DFT results

When BaIrS₂ (Cmcm) is calculated with r2SCAN, the lattice constant a is 6.669 Å, the lattice constant b is 10.84 Å, the lattice constant c is 5.512 Å, the density is 6.566 g/cm³, the mean distance to the nearest neighbour is 2.543 Å and the mean distance from Ir to its 4 nearest neighbours is 2.340 Å. We ran PBEsol on GdAl2 (P6/mmm) and found that its lattice constant a is 4.540 Å, its lattice constant c is 3.494 Å, its density is 5.623 g/cm³, its mean distance to the nearest neighbour is 2.797 Å and its mean distance from Al to its 3 nearest neighbours is 2.621 Å. Experimentally, GdAl2 (Fd-3m) has a density of 5.689 g/cm³ (X-ray density). When Ta₃Zn (Pm3̄n) is calculated with r2SCAN, the lattice constant a is 5.149 Å, the density is 14.80 g/cm³, the mean distance to the nearest neighbour is 2.651 Å and the mean distance from Ta to its 14 nearest neighbours is 2.992 Å. When Zr4CuP (P4/mcc) is calculated with r2SCAN, the lattice constant a is 6.486 Å, the lattice constant c is 5.383 Å, the density is 6.739 g/cm³, the mean distance to the nearest neighbour is 2.741 Å and the mean distance from P to its 10 nearest neighbours is 2.751 Å. We ran PBEsol on Y₂Ir₃Ga (R3̄m) and found that its lattice constant a is 5.499 Å, its lattice constant c is 12.03 Å, its density is 13.03 g/cm³, its mean distance to the nearest neighbour is 2.690 Å and its mean distance from Y to its 16 nearest neighbours is 3.147 Å. We ran PBEsol on Co₂PtNi₃ (P3m1) and found that its lattice constant a is 2.554 Å, its lattice constant c is 12.17 Å, its density is 11.81 g/cm³, its mean distance to the nearest neighbour is 2.459 Å and its mean distance from Pt to its 12 nearest neighbours is 2.593 Å. When ZrSnS2Se2 (Cm) is calculated with r²SCAN+D3(BJ), the lattice constant a is 13.69 Å, the lattice constant b is 3.727 Å, the lattice constant c is 6.557 Å, the density is 4.832 g/cm³, the mean distance to the nearest neighbour is 2.583 Å and the β of the conventional cell is 117.4 °. When a sheet of Pb₂Bi₂S₅ (180°-twisted bilayer, S-on-S stacking) is calculated with r²SCAN+rVV10, the lattice constant a is 4.081 Å, the mean distance to the nearest neighbour is 2.850 Å, the height between the outermost atoms is 30.83 Å and the spacing of the two layers' centres is 17.26 Å. We ran r2SCAN on Sr₂HgSn (P4/mmm) and found that its lattice constant a is 5.687 Å, its lattice constant c is 4.020 Å, its density is 6.316 g/cm³, its mean distance to the nearest neighbour is 3.482 Å and its mean distance from Sr to its 8 nearest neighbours is 3.482 Å. We ran PBEsol on ZrPt₂Ga (P6₃/mmc) and found that its lattice constant a is 4.274 Å, its lattice constant c is 8.563 Å, its density is 13.51 g/cm³, its mean distance to the nearest neighbour is 2.642 Å and its mean distance from Zr to its 14 nearest neighbours is 3.027 Å. We ran r²SCAN+D3(BJ) on montroydite (HgO) (Pnma) and found that its lattice constant a is 6.687 Å, its lattice constant b is 5.492 Å, its lattice constant c is 3.535 Å, its density is 11.08 g/cm³, its mean distance to the nearest neighbour is 2.057 Å and its mean distance from Hg to its 2 nearest neighbours is 2.060 Å. As measured, it has a = 6.612, b = 5.52, c = 3.521 Å (on the paper's own axes) and a density of 11.14 g/cm³ (298 K). When MgSc₂O (R3̄m) is calculated with r2SCAN, the lattice constant a is 3.229 Å, the lattice constant c is 22.92 Å, the density is 3.135 g/cm³, the mean distance to the nearest neighbour is 2.468 Å and the mean distance from Mg to its 12 nearest neighbours is 3.219 Å. When RuAl₂ (Pnma) is calculated with r2SCAN, the lattice constant a is 5.045 Å, the lattice constant b is 4.135 Å, the lattice constant c is 7.966 Å, the density is 6.197 g/cm³, the mean distance to the nearest neighbour is 2.560 Å and the mean distance from Ru to its 10 nearest neighbours is 2.635 Å. When RuAl2 (Fddd) is measured, the density is 6.206 g/cm³ (X-ray). When Ti2Si (P4/nmm) is calculated with r2SCAN, the lattice constant a is 3.649 Å, the lattice constant c is 7.058 Å, the density is 4.376 g/cm³, the mean distance to the nearest neighbour is 2.596 Å and the mean distance from Ti to its 5 nearest neighbours is 2.618 Å. When RhPt₂Al₂ (Cmmm) is calculated with r2SCAN, the lattice constant a is 2.917 Å, the lattice constant b is 16.76 Å, the lattice constant c is 2.956 Å, the density is 12.57 g/cm³, the mean distance to the nearest neighbour is 2.546 Å and the mean distance from Al to its 13 nearest neighbours is 2.715 Å. When TaNb2Si2 (P4/mbm) is calculated with r2SCAN, the lattice constant a is 6.708 Å, the lattice constant c is 3.504 Å, the density is 8.910 g/cm³, the mean distance to the nearest neighbour is 2.531 Å and the mean distance from Si to its 9 nearest neighbours is 2.622 Å. When A15 Nb₃Te is calculated with r2SCAN, the lattice constant a is 5.269 Å, the density is 9.223 g/cm³, the mean distance to the nearest neighbour is 2.712 Å and the mean distance from Te to its 12 nearest neighbours is 2.946 Å. Experiment gives it a = 5.261 Å. When RhSbS (P2₁3) is calculated with HSE06, the lattice constant a is 6.018 Å, the density is 7.823 g/cm³, the mean distance to the nearest neighbour is 2.457 Å and the mean distance from Sb to its 4 nearest neighbours is 2.550 Å. In experiments on it, a = 6.028 Å (X-ray diffraction) and the density is 7.79 g/cm³ (pyrite type, 298 K, ordered, X-ray density). We ran PBEsol on Co₂C (Pnnm) and found that its lattice constant a is 4.300 Å, its lattice constant b is 4.315 Å, its lattice constant c is 2.840 Å, its density is 8.186 g/cm³, its mean distance to the nearest neighbour is 1.877 Å and its mean distance from Co to its 3 nearest neighbours is 1.877 Å. Experiment gives Co2C (Pnnm) a = 4.371, b = 4.447, c = 2.897 Å (diffraction, on the paper's own axes) and a density of 7.76 g/cm³. We ran PBEsol on NdGa₂Sb (P4/mmm) and found that its lattice constant a is 4.448 Å, its lattice constant c is 4.371 Å, its density is 7.787 g/cm³, its mean distance to the nearest neighbour is 3.118 Å and its mean distance from Nd to its 12 nearest neighbours is 3.127 Å. We ran r2SCAN on ordered Ta₀.₅Nb₀.₅MoC (P3m1) and found that its lattice constant a is 3.101 Å, its lattice constant c is 9.519 Å, its density is 10.26 g/cm³, its mean distance to the nearest neighbour is 2.143 Å and its mean distance from Mo to its 3 nearest neighbours is 2.127 Å. When a sheet of ordered In₀.₅Ga₀.₅Se (2L, θ = 180°, Se-over-hollow registry) is calculated with r²SCAN+D3(BJ), the lattice constant a is 3.879 Å, the mean distance to the nearest neighbour is 2.556 Å, the height between the outermost atoms is 13.38 Å and the spacing of the two layers' centres is 8.306 Å. When Mg₂ZnAs₂ (P3m1) is calculated with HSE06, the lattice constant a is 4.153 Å, the lattice constant c is 6.716 Å, the density is 4.368 g/cm³, the mean distance to the nearest neighbour is 2.611 Å and the mean distance from Zn to its 7 nearest neighbours is 2.762 Å. We ran r2SCAN on Co2HfSi2 (I4/mmm) and found that its lattice constant a is 3.698 Å, its lattice constant c is 9.541 Å, its density is 8.975 g/cm³, its mean distance to the nearest neighbour is 2.346 Å and its mean distance from Si to its 5 nearest neighbours is 2.238 Å. When BaTiS₃ (Pm3̄m) is calculated with r2SCAN, the lattice constant a is 4.820 Å, the density is 4.173 g/cm³, the mean distance to the nearest neighbour is 2.609 Å and the mean distance from Ba to its 12 nearest neighbours is 3.408 Å. We ran r2SCAN on Ta₂WMn (P4/mmm) and found that its lattice constant a is 3.145 Å, its lattice constant c is 6.319 Å, its density is 15.96 g/cm³, its mean distance to the nearest neighbour is 2.708 Å and its mean distance from W to its 8 nearest neighbours is 2.769 Å. When a sheet of ordered GaTe₀.₅Se₀.₅ is calculated with r²SCAN+D3(BJ), the lattice constant a is 3.916 Å, the mean distance to the nearest neighbour is 2.497 Å and the height between the outermost atoms is 4.845 Å. When BaHOBr (P6₃mc) is calculated with HSE06, the lattice constant a is 4.476 Å, the lattice constant c is 11.00 Å, the density is 4.076 g/cm³, the mean distance to the nearest neighbour is 1.929 Å and the mean distance from Br to its 13 nearest neighbours is 3.493 Å. We ran HSE06 on CsAgCdSe₂ (I4̄m2) and found that its lattice constant a is 4.447 Å, its lattice constant c is 15.04 Å, its density is 5.705 g/cm³, its mean distance to the nearest neighbour is 2.958 Å and its mean distance from Cs to its 8 nearest neighbours is 3.810 Å. We ran r2SCAN on ZrNiCuAl (P3̄m1) and found that its lattice constant a is 4.140 Å, its lattice constant c is 8.021 Å, its density is 6.707 g/cm³, its mean distance to the nearest neighbour is 2.513 Å and its mean distance from Zr to its 14 nearest neighbours is 2.893 Å. We ran HSE06+D3 on a sheet of Sb₂SSe₂ and found that its lattice constant a is 3.954 Å, its mean distance to the nearest neighbour is 2.786 Å and its height between the outermost atoms is 6.628 Å. When MnAlB (C2/m) is calculated with r2SCAN, the lattice constant a is 7.531 Å, the lattice constant b is 2.927 Å, the lattice constant c is 5.600 Å, the density is 4.990 g/cm³, the mean distance to the nearest neighbour is 1.981 Å and the β of the conventional cell is 91.42 °.